First-principles data

We ran PBEsol on FeScGe (P-62m) and found that its net magnetic moment μ is 0.51 Bohr magnetons per atom.
When PtTaTe4 (P2/m) is calculated with r²SCAN+D3(BJ), the formation energy from the elements is -0.28 eV per atom.
When ScGe2SbSe5 (P3m1) (ε_biax = -0.75% in the (0001) plane) is calculated with r²SCANh, the theoretical bandgap energy is 1.05 eV.
When Zr5CN4 (C2/m) (ε_biax = +0.8% in the (100) plane) is calculated with PET-OMat-S (machine-learned potential), the volume per atom is 12.5 Å^3/atom.
We ran PW91 on Zr2Hf3C2N3 (R3m) (ε_biax = +1.6% in the (0001) plane) and found that its N(E) within ~0.2 eV of EF is 0.244 states/eV per atom, its energy relative to the unstrained structure is 9.871 meV per atom and its mean in-plane normal stress in the tension-positive convention is 7.804 GPa.
When Al2InSb3 (P3m1) (+1% strain applied along the [0001] axis) is calculated with PBEsol, the volume per atom is 31.2 Å^3/atom.
We ran PW91 on NiMnVSi (F-43m) (16 GPa) and found that its N(E) within ~0.2 eV of EF is 1.205 states/eV per atom, its Fermi velocity averaged over the Fermi surface is 1.893 10⁵ m/s, its near-EF spin polarization is 10.29 % and its maximum site-projected spin moment is 0.357 μ_B.
When NbZrHfN3 (I4mm) (ε_biax = +1% in the (001) plane) is calculated with PET-MAD-S 1.6 (machine-learned potential), the energy relative to the unstrained structure is 4.086 meV per atom and the mean in-plane normal stress in the tension-positive convention is 5.450 GPa.
We ran rSCAN on PtZrGe2 (Pmn21) and found that its N(E) within ~0.2 eV of EF is 0.365 states/eV per atom.
We ran PET-OMat-S (machine-learned potential) on Zn3PtSe3Te (P4/mmm) and found that its B0 is 75 GPa.
When Sc2YN3 (C2/m) (ε_biax = +0.5% in the (100) plane) is calculated with PBE, the a-axis length is 17.06 Å, the b-axis lattice constant is 3.304 Å, the c-axis lattice parameter is 5.725 Å, the ρ is 4.825 g/cc, the avg. NN distance rNN is 2.298 Å and the minimum first-shell distance around Sc is 2.281 Å.
We ran PBEsol on TiSiO4 (Cmmm) (ε_biax = +0.75% in the (001) plane) and found that its theoretical direct gap Eg,dir is 1.054 eV.
When Ru2LaKO6 (Amm2) (ε_biax = +3% in the (001) plane) is calculated with MACE-MPA-0+D3(BJ) (machine-learned potential), the energy relative to the unstrained structure is 17.87 meV per atom and the mean in-plane normal stress in the tension-positive convention is 7.704 GPa.
We ran SCAN on Hf3Ca3Si2C2 (P-4m2) (remark: doubtful: it includes the strain energy of another functional's geometry) and found that its formation energy from the elements is -0.22 eV per atom.
We ran r²SCAN on Zr2Hf4CP5 (Cm) and found that its volume per atom is 17.1 Å^3/atom.
When ZrSi3O8 (Pmmm) is calculated with PBEsol, the ρ is 4.565 g/cc, the avg. NN distance rNN is 1.809 Å, the a-axis length is 2.807 Å, the b-axis lattice constant is 6.243 Å, the c-axis lattice parameter is 6.298 Å and the mean Si-site bond distance (CN = 6) is 1.838 Å.
We ran r²SCAN+D3(BJ) on CdZnCl2Br2 (Cm) and found that its volume per atom is 25.0 Å^3/atom.
We ran PBE+D3(BJ) on ReTiSSe3 (P3m1) and found that its theoretical bandgap energy is 0.00 eV.
Experiment gives PtFe3 (Pm-3m) a saturation moment per atom of 2.2 μB (Cu3Au (L1_2) type, ordered, extrapolated to 0 K, magnetization). When L12-ordered PtFe3 is calculated with revPBE, the net magnetic moment μ is 2.13 Bohr magnetons per atom.
When WMo (Cmmm) (+4.5% biaxial strain in the (010) plane) is calculated with EAM (force field), the min. optical phonon freq. at Γ (imag. as negative) is 129.8 1/cm.
Measurements on MnCO3 (R-3c) find an ordered moment of 5 μB (calcite, for Mn). When rhodochrosite (MnCO3) (R-3c) is calculated with PBE0 (remark: not the ground state), the maximum site-projected spin moment is 4.623 μ_B.
We ran PBE on Ba2ZrTiO6 (P4/mmm) (-3% biaxial strain in the (001) plane) and found that its theoretical direct gap Eg,dir is 2.069 eV.
Measurements on SiC (P63mc) find a formation enthalpy of -74.5 kJ/mol, or -0.386 eV per atom (6-layer polytype, at 298 K, by electromotive force measurements). We ran BLYP on 6H-SiC (remark: doubtful: it includes the strain energy of another functional's geometry) and found that its formation energy from the elements is -0.26 eV per atom.
When AlBP2 (C2/m) is calculated with rVV10, the volume per atom is 16.1 Å^3/atom.
We ran PBE on C16 Zr2Ni (I4/mcm) (+1.6% biaxial strain in the (001) plane, other dimensions held) and found that its avg. NN distance rNN is 2.738 Å, its minimum first-shell distance around Ni is 2.619 Å and its longest Ni bond length in the first coordination shell is 2.798 Å.
We ran PBEsol on Cu2H2OS (Pm) (ε_biax = -1.6% in the (001) plane) and found that its theoretical bandgap energy is 0.00 eV.
When ZnCu (Pm-3m) is measured, the volume is 12.77 Å³/atom (diffraction). We ran PET-OMat-S (machine-learned potential) on beta-brass (ZnCu) (Pm-3m) and found that its volume per atom is 13.0 Å^3/atom.
When Cr2Te3 (R-3) is calculated with PET-OMat-S (machine-learned potential), the min. optical phonon freq. at Γ (imag. as negative) is 77.14 1/cm.
We ran PBE on SnRb2F6 (P-3m1) and found that its modulus of rigidity (Hill average) is 9.60 GPa, its Young's modulus (Voigt–Reuss–Hill average) is 25.14 GPa, its elastic stiffness constant C11 is 41.32 GPa, its elastic stiffness constant C12 is 16.43 GPa and its elastic stiffness constant C13 is 13.43 GPa.
We ran PBE0 on PbCdSSe (R3m) and found that its theoretical bandgap energy is 1.77 eV.
We ran r²SCAN on Sn3Ge2 (P4/mbm) (+1% uniaxial strain along [110], other dimensions held) and found that its N(E) within ~0.2 eV of EF is 0.432 states/eV per atom, its energy relative to the unstrained structure is 0.318 meV per atom and its σ_uniaxial (tensile > 0) is 0.624 GPa.
Measurements on Zn13Fe (C2/m) find a = 13.408, b = 7.605, c = 5.074 Å (X-ray diffraction, on the paper's own axes). Measurements on unstrained Zn13Fe (monoclinic, C2/m) find a density of 7.18 g/cm³. When zeta phase Zn13Fe (ε_biax = -1% in the (001) plane) is calculated with PBE, the a-axis length is 10.62 Å, the b-axis lattice constant is 7.541 Å, the c-axis lattice parameter is 5.150 Å, the ρ is 7.430 g/cc, the avg. NN distance rNN is 2.577 Å and the minimum first-shell distance around Zn is 2.572 Å.